Calculated properties

Experimentally, Sb2Se3 (Pnma) has an electron affinity of 4.15 eV. We ran PBE+D3(BJ) on a sheet of rhombohedral Sb2Se3 (space group R-3m) (1 layer) and found that its electron affinity (EA) is 4.80 eV.

We ran DFT-LDA on neutral v_Zr in Sr2ZrTiO6 (space group I4/m) (periodic cell with 40 atoms) (remark: doubtful: the moment doesn't fit the electron count, so bands are partly filled on this k-mesh) and found that its total magnetization of the cell is 1.765 μ_B and its largest local magnetic moment (spin contribution) is 0.275 μ_B.

When a (001)-oriented WMo surface (space group P21/m) (20.7 Å thin film) is calculated with DFT (PBE), the E_vac − EF is 4.15 eV.

When Ga6As2PSb3 (space group P31m) is calculated with DFT (PBE), the mean atomic volume is 26.3 Å³/atom.

When a (10-10)-oriented TaNbC2 surface (space group R-3m) (4.6 Å thin film) is calculated with PET-OMAD-S (machine-learned potential), the surface energy is 3.73 J/m².

When YLuNb2O8 (space group P1) is calculated with DFT (PBEsol) (remark: doubtful: it includes the strain energy of another functional's geometry), the formation energy from the elements is -3.17 eV/atom.

When GaAlNP (space group P3m1) is calculated with LAK, the computed bandgap energy is 0.00 eV.

We ran PBE+D3(BJ) on a 2D sheet of 1T-PtSe2 (space group P-3m1) (3-layer slab) and found that its energy of cleavage is 0.72 J/m².

Measurements on SiO2 (quartz, P3121) find a mean surface energy of 0.78 J/m² (powder). We ran PBE+D4 on a (0001)-oriented α-quartz SiO2 surface (7.3 Å thin film) (remark: doubtful: it includes the strain energy of another functional's geometry) and found that its surface energy is 2.32 J/m².

Experimentally, GeS (Pnma) has a band gap of 1.6 eV. We ran PBE0@PBE on orthorhombic GeS (space group Pnma) and found that its computed bandgap energy is 2.32 eV.

We ran DFT (PBE) on the (100) surface of ScTaAl2 (space group Pmn21) (5.7 Å film) and found that its surface energy is 1.53 J/m².

In the lab, KCaCO3F (P-6m2) shows a = 5.097, c = 4.455 Å (293 K, diffraction). When KCaCO3F (space group P-6m2) is calculated with r2SCAN meta-GGA, the cell parameter a is 5.086 Å and the cell parameter along the c axis is 4.468 Å.